Computed values

- ZrSnGe2Se6 (space group No. 149): HSE06 calculated electronic band gap 1.2 eV
- Sb2Se3 (space group No. 12): HSE06 calculated electronic band gap 0.8 eV [experiment: Sb2Se3 (phase not stated): band gap 1.2 eV (direct, approximate)]
- Na2LiTaNb2O6 (space group No. 194): HSE06 calculated electronic band gap 2.3 eV
- KGa5SnAsP5 (space group No. 156): HSE06 calculated electronic band gap 1.1 eV
- MgPtF6 (space group No. 148): DD-r2SCANH with spin-orbit coupling calculated electronic band gap 7.4 eV
- Ra2HfO4 (space group No. 62): HSE06 calculated electronic band gap 4.7 eV
- MgAl10O16 (space group R3m): HSE06 calculated electronic band gap 6.6 eV
- Sr11GaBi6Sb3 (space group No. 45): HSE06 calculated electronic band gap 1.0 eV
- MnCrSe2 (space group No. 12): HSE06 calculated electronic band gap 1.5 eV
- MnAlSi (space group No. 107): HSE06 calculated electronic band gap 2.0 eV
- cubic inverse perovskite Sr3SiO: r2SCAN+rVV10 calculated electronic band gap 0.1 eV [experiment: Sr3SiO (Pnma): band gap 0.84 eV (powder, diffuse reflectance)]
- CsAlO2 (space group No. 139): r2SCAN0 calculated electronic band gap 5.9 eV
- Ti2Nb3Cd5 (space group No. 38): r2SCAN calculated electronic band gap 0.0 eV
- LaAl3(BO3)4 (space group No. 155): HSE06 calculated electronic band gap 7.1 eV
- LaYW2N6 (space group No. 7): r2SCANh calculated electronic band gap 1.9 eV
- (NF3)(CF4) (space group No. 7): r2SCAN+rVV10 calculated electronic band gap 7.5 eV
- BaIn2P2 (space group No. 166): G0W0 with spin-orbit coupling calculated electronic band gap 0.8 eV
- TiV3O8 (space group No. 1): r2SCAN+U calculated electronic band gap 0.4 eV
- Zn5Ga9Ge5BN20 (space group No. 82): HSE06 calculated electronic band gap 3.1 eV
- Ga2AlAs3 (space group No. 119): HSE06 calculated electronic band gap 1.7 eV
- Sc3InTe6 (space group R3): HSE06 calculated electronic band gap 0.7 eV
- TaVCo2Si2 (space group No. 31): r2SCAN calculated electronic band gap 0.0 eV
- LiVO3 (space group P21): HSE06 calculated electronic band gap 3.4 eV [experiment: LiVO3 (C2/c): band gap 3.1 eV (powder, 295 K, diffuse reflectance)]
- TiSe2S (space group No. 11): HSE06 calculated electronic band gap 0.5 eV